{"compound": "Li2CoGeO4", "space_group": "Pc", "method": "r2SCAN", "largest site-resolved magnetic moment [Bohr magnetons]": 2.43, "spontaneous magnetization [T]": 0.00, "energy advantage of parallel spin alignment over the best alternative arrangement [meV per magnetic atom]": -3}
{"compound": "Li2Cr3RuO8", "space_group": "P4_332, #212", "method": "r²SCAN+U", "remark": "the magnetic order is undecided", "largest site-resolved magnetic moment [Bohr magnetons]": 2.40, "spontaneous magnetization [T]": 0.49, "energy advantage of parallel spin alignment over the best alternative arrangement [meV per magnetic atom]": -62}
{"compound": "iron(II) chloride (FeCl2)", "space_group": "P6_3/mmc, #194", "method": "r²SCAN+rVV10", "largest site-resolved magnetic moment [Bohr magnetons]": 3.55, "spontaneous magnetization [T]": 0.00, "energy advantage of parallel spin alignment over the best alternative arrangement [meV per magnetic atom]": -2, "observed": "FeCl2 (hexagonal, R-3m): ordered moment = 4.4 μB (for Fe, neutron diffraction); FeCl2 (phase not stated): saturation magnetisation = 0.758 T (single crystal, along c, 1.3 K, field-induced saturation of a metamagnet)"}
{"compound": "SrMnCl4", "space_group": "I41/a", "method": "r²SCAN+U+rVV10", "largest site-resolved magnetic moment [Bohr magnetons]": 4.38, "spontaneous magnetization [T]": 0.00, "energy advantage of parallel spin alignment over the best alternative arrangement [meV per magnetic atom]": -2}
{"compound": "Li3Ni4FeO8", "space_group": "P-1, #2", "method": "r²SCAN+U", "remark": "the magnetic order is undecided", "largest site-resolved magnetic moment [Bohr magnetons]": 3.97, "spontaneous magnetization [T]": 0.41, "energy advantage of parallel spin alignment over the best alternative arrangement [meV per magnetic atom]": -54}
{"compound": "BiMnF8", "space_group": "Imm2, #44", "method": "r²SCAN+U+rVV10", "largest site-resolved magnetic moment [Bohr magnetons]": 3.12, "spontaneous magnetization [T]": 0.00, "energy advantage of parallel spin alignment over the best alternative arrangement [meV per magnetic atom]": -10}
{"compound": "europium(II) orthosilicate (Eu2SiO4)", "space_group": "P2_1/m, #11", "method": "r2SCAN", "largest site-resolved magnetic moment [Bohr magnetons]": 6.77, "spontaneous magnetization [T]": 1.60, "energy advantage of parallel spin alignment over the best alternative arrangement [meV per magnetic atom]": 4, "observed": "Eu2SiO4 (P21/c): ordered moment = 6.36 μB (for Eu, saturation magnetization per Eu ion); Eu2SiO4 (orthorhombic, Pnma): saturation moment per atom = 1.86 μB (single crystal, 0 K)"}
{"compound": "CeNb3O9", "space_group": "Ima2, #46", "method": "r²SCAN+U", "largest site-resolved magnetic moment [Bohr magnetons]": 0.91, "spontaneous magnetization [T]": 0.00, "energy advantage of parallel spin alignment over the best alternative arrangement [meV per magnetic atom]": -4}
{"compound": "ytterbium orthoaluminate perovskite", "method": "HSE06", "largest site-resolved magnetic moment [Bohr magnetons]": 0.99, "spontaneous magnetization [T]": 0.23, "energy advantage of parallel spin alignment over the best alternative arrangement [meV per magnetic atom]": 0.0, "observed": "saturation moment per atom = 0.76 μB (2 K, angle-dependent magnetisation at 5 T)"}
{"compound": "K2CuIO6", "space_group": "Fm-3m, #225", "method": "r2SCAN", "largest site-resolved magnetic moment [Bohr magnetons]": 0.84, "spontaneous magnetization [T]": 0.19, "spin polarization ratio at the Fermi energy (absolute value) [%]": 100, "energy advantage of parallel spin alignment over the best alternative arrangement [meV per magnetic atom]": 101.5}
{"compound": "LaFe2PN", "space_group": "Cmcm, #63", "method": "r2SCAN", "largest site-resolved magnetic moment [Bohr magnetons]": 2.53, "spontaneous magnetization [T]": 0.00, "spin polarization ratio at the Fermi energy (absolute value) [%]": 0.0, "energy advantage of parallel spin alignment over the best alternative arrangement [meV per magnetic atom]": -106}
{"compound": "UNi4B2", "space_group": "P4_2/mnm, #136", "method": "r2SCAN", "largest site-resolved magnetic moment [Bohr magnetons]": 1.18, "spontaneous magnetization [T]": 0.26, "spin polarization ratio at the Fermi energy (absolute value) [%]": 10, "energy advantage of parallel spin alignment over the best alternative arrangement [meV per magnetic atom]": 11}
{"compound": "ScMnCo2C", "space_group": "P4/mmm, #123", "method": "r2SCAN", "largest site-resolved magnetic moment [Bohr magnetons]": 3.59, "spontaneous magnetization [T]": 0.00, "spin polarization ratio at the Fermi energy (absolute value) [%]": 0.0, "energy advantage of parallel spin alignment over the best alternative arrangement [meV per magnetic atom]": -6}
{"compound": "Na11HgMo4F22", "space_group": "P1, #1", "method": "r²SCAN+U", "largest site-resolved magnetic moment [Bohr magnetons]": 1.94, "spontaneous magnetization [T]": 0.00, "energy advantage of parallel spin alignment over the best alternative arrangement [meV per magnetic atom]": -50}
{"compound": "VTcI6", "space_group": "Fdd2, #43", "method": "r²SCAN+rVV10", "largest site-resolved magnetic moment [Bohr magnetons]": 2.36, "spontaneous magnetization [T]": 0.00, "energy advantage of parallel spin alignment over the best alternative arrangement [meV per magnetic atom]": -153.9}
{"compound": "TlMn2CrO6", "space_group": "Cm", "method": "r²SCAN+rVV10", "remark": "the magnetic order is undecided", "largest site-resolved magnetic moment [Bohr magnetons]": 2.48, "spontaneous magnetization [T]": 0.25, "energy advantage of parallel spin alignment over the best alternative arrangement [meV per magnetic atom]": -17}